According to MS2, Pd15InBi4 [P4/mmm] has a volume of 16.5 A^3/atom.

According to r2SCAN meta-GGA, BaPt2SnBi [P21/m] has a volume of 25.3 A^3/atom.

According to r2SCAN meta-GGA, Sr4Nb2O9 [P63/m] has a volume of 15.7 A^3/atom.

Experiment gives ScSe (Fm-3m) a volume of 20.09 Å³/atom (diffraction). At the r2SCAN meta-GGA level, rock-salt ScSe [Fm-3m] shows a volume of 20.4 A^3/atom.